HSE06 predicts that Ba2MnO3 (P-3m1) (remark: doubtful: two programs disagree under PBEsol) has an a-axis lattice constant of 3.646 Å.
r2SCAN+D3(BJ) predicts that C8H10ClN3O (P-1) (P = 0.5 GPa) has an a-axis lattice constant of 6.915 Å, a b of 8.307 Å, a c-axis length of 8.505 Å, a ρ of 1.508 g/cm^3, an average nearest-neighbor distance ⟨dNN⟩ of 1.137 Å and a minimum first-shell distance around N of 1.021 Å.
r2SCAN predicts that Sr4Cr3O10 (I4/mmm) (-0.8% biaxial strain in the (001) plane) (remark: not the ground state) has an a-axis lattice constant of 3.806 Å, a c-axis length of 27.98 Å, a ρ of 5.460 g/cm^3, an average nearest-neighbor distance ⟨dNN⟩ of 2.071 Å, a minimum first-shell distance around O of 1.903 Å and a longest O–neighbour distance in the first coordination sphere of 1.990 Å.
PBEsol gives Ag2InSn (P21/m) an a-axis lattice constant of 5.692 Å, a b of 4.846 Å, a c-axis length of 6.079 Å, a ρ of 8.918 g/cm^3, an average nearest-neighbor distance ⟨dNN⟩ of 2.860 Å and an angle β between the conventional lattice vectors a and c of 93.96 degrees.
PBEsol gives TlRbLi2TeSe (Pm) (ε_biax = -1.5% in the (001) plane) an a-axis lattice constant of 7.548 Å, a b of 4.550 Å, a c-axis length of 18.68 Å, a ρ of 5.283 g/cm^3, an average nearest-neighbor distance ⟨dNN⟩ of 2.860 Å and a minimum first-shell distance around Te of 2.743 Å.
PBEsol gives trigonal K2GeF6 (ε_biax = -1.2% in the (0001) plane) an a-axis lattice constant of 5.561 Å, a c-axis length of 4.683 Å, a ρ of 3.506 g/cm^3, an average nearest-neighbor distance ⟨dNN⟩ of 2.038 Å, a minimum first-shell distance around F of 1.818 Å and a longest F–neighbour distance in the first coordination sphere of 1.818 Å. In experiments on unstrained K2GeF6 (P-3m1), a = 5.62, c = 4.65 Å (Debye-Scherrer X-ray powder diffraction) and the density is 3.32 g/cm³.
PBEsol gives YMn2SnSi (I4mm) an a-axis lattice constant of 3.937 Å, a c-axis length of 11.20 Å, a ρ of 6.608 g/cm^3, an average nearest-neighbor distance ⟨dNN⟩ of 2.523 Å, a minimum first-shell distance around Si of 2.335 Å and a longest Si–neighbour distance in the first coordination sphere of 2.335 Å.
r2SCAN gives Nb6InGa (Pm-3) ([111] axis strained uniaxially by +1.2%) an a-axis lattice constant of 5.237 Å, a ρ of 8.578 g/cm^3, an average nearest-neighbor distance ⟨dNN⟩ of 2.636 Å and an average transverse strain of -0.469 %.
r2SCAN gives NbMo7 (P4/mmm) (P = 5 GPa) an a-axis lattice constant of 4.452 Å, a c-axis length of 6.315 Å, a ρ of 10.14 g/cm^3, an average nearest-neighbor distance ⟨dNN⟩ of 2.725 Å, a minimum first-shell distance around Mo of 2.720 Å and a longest Mo–neighbour distance in the first coordination sphere of 2.738 Å.
r2SCAN+D3(BJ) gives C12H8AuN5O3 (C2) (ε_biax = +0.75% in the (001) plane) an a-axis lattice constant of 26.37 Å, a b of 7.054 Å, a c-axis length of 3.548 Å, a ρ of 2.358 g/cm^3, an average nearest-neighbor distance ⟨dNN⟩ of 1.188 Å and a minimum first-shell distance around C of 1.081 Å.
r2SCAN gives W3Mo3Pt2 (P-4m2) (ε_biax = +1.2% in the (001) plane) an a-axis lattice constant of 4.017 Å, a c-axis length of 7.771 Å, a ρ of 16.29 g/cm^3, an average nearest-neighbor distance ⟨dNN⟩ of 2.793 Å, a minimum first-shell distance around Mo of 2.792 Å and a longest Mo–neighbour distance in the first coordination sphere of 2.840 Å.
PBEsol gives CrPt (P4/mmm) ([001] axis strained uniaxially by -3%) an a-axis lattice constant of 2.681 Å, a c-axis length of 3.704 Å, a ρ of 15.42 g/cm^3, an average nearest-neighbor distance ⟨dNN⟩ of 2.650 Å, a minimum first-shell distance around Pt of 2.650 Å and a longest Pt–neighbour distance in the first coordination sphere of 2.681 Å.